Calculated properties

Within hybrid DFT (HSE06), K2NbO3F (space group I4mm) is found to have a theoretical band gap of 3.08 eV. Within r2SCAN+rVV10, CoTa2F12·2H2O (space group P1) is found to have a theoretical band gap of 2.05 eV. LiAg2CeF6 (space group Fm-3m) was studied in hybrid DFT (HSE06), where its theoretical band gap equals 0.00 eV. Na3Er4Pd24GaO32 (space group Im-3) was studied in hybrid DFT (HSE06) (remark: 4f levels left out), where its theoretical band gap equals 0.52 eV. Within HSE06+D3, Li2MgSiTe4 (space group I-4) is found to have a theoretical band gap of 2.48 eV. Within HSEsol, Mg13ZnGe14Sb27P (space group P1) is found to have a theoretical band gap of 1.03 eV. Within hybrid DFT (HSE06), Ag3CuAl4Si4S16 (space group P-4) is found to have a theoretical band gap of 3.88 eV. Within r2SCAN+U, Bi3Ni2CoO8 (space group Pmc21) is found to have a theoretical band gap of 1.44 eV. Cu2CdGeO4 (space group C2/c) was studied in DFT (r2SCAN), where its theoretical band gap equals 0.70 eV. Within hybrid DFT (HSE06), Cs8(N3)7(OH) (space group Pmm2) is found to have a theoretical band gap of 4.72 eV. Rb3Sr2NbO6 (space group C2/m) was studied in DD-RSH-CAM with spin-orbit coupling, where its theoretical band gap equals 6.46 eV. Within hybrid DFT (HSE06), KGaPo2 (space group I4/mcm) is found to have a theoretical band gap of 0.97 eV. Within DFT (r2SCAN), scandium(III) molybdate (space group R-3c) is found to have a theoretical band gap of 4.02 eV. Ag16Hg7PdGe8S32 (space group P1) was studied in r2SCANh, where its theoretical band gap equals 1.59 eV. Ac4PoTe5 (space group P21/c) was studied in r2SCAN+rVV10, where its theoretical band gap equals 0.67 eV. As measured, W0.5Mo0.5S2 (alloy, P63/mmc) has a band gap of 1.4 eV (photoluminescence at ambient conditions). Within hybrid DFT (HSE06), ordered W0.5Mo0.5S2 (space group Amm2) is found to have a theoretical band gap of 1.47 eV. K2SeS4 (space group C2) was studied in DD-RSH-CAM with spin-orbit coupling, where its theoretical band gap equals 3.75 eV. Sr6Te2O13 (space group P1) was studied in DFT (r2SCAN), where its theoretical band gap equals 3.11 eV. In the lab, AgSbO3 (ilmenite, R-3) shows a band gap of 2.5 eV (ceramic, 300 K, spectroscopic ellipsometry). Within hybrid DFT (HSE06), AgSbO3 (space group Pn-3) is found to have a theoretical band gap of 1.95 eV. Ba4Pu2HfO10 (space group P21/c) was studied in hybrid DFT (HSE06), where its theoretical band gap equals 2.70 eV. Within DD-r2SCANH with spin-orbit coupling, BeSnF6 (space group R-3) is found to have a theoretical band gap of 11.12 eV. Hg2CdBe3Te6 (space group Fdd2) was studied in r2SCAN+rVV10, where its theoretical band gap equals 1.60 eV. Within DFT (r2SCAN), dinickel trioxide (space group R-3) is found to have a theoretical band gap of 0.77 eV. CsBeSiH5 (space group Pnnm) was studied in G0W0 with spin-orbit coupling, where its theoretical band gap equals 6.04 eV.